1. NiTeO3 in Pnma: r2SCAN+U maximum local moment m_max 1.70 μB, net magnetization 0.00 T, energy gain of the FM state over the most stable alternative spin configuration -24 meV per magnetic atom [experiment: ordered moment 1.88 μB (for Ni, along b, 2.5 K, neutron powder diffraction)]
2. HfZrFe4 in F-43m: DFT (r2SCAN) maximum local moment m_max 2.49 μB, net magnetization 0.96 T, absolute spin polarisation at the Fermi level 6 %, energy gain of the FM state over the most stable alternative spin configuration 108 meV per magnetic atom
3. Ti3O in I4/mmm: DFT (r2SCAN) maximum local moment m_max 0.35 μB, net magnetization 0.00 T, absolute spin polarisation at the Fermi level 0.0 %, energy gain of the FM state over the most stable alternative spin configuration -6 meV per magnetic atom
4. BeMnAlO4 in Pnma: r2SCAN+U maximum local moment m_max 3.29 μB, net magnetization 0.00 T, energy gain of the FM state over the most stable alternative spin configuration -50.6 meV per magnetic atom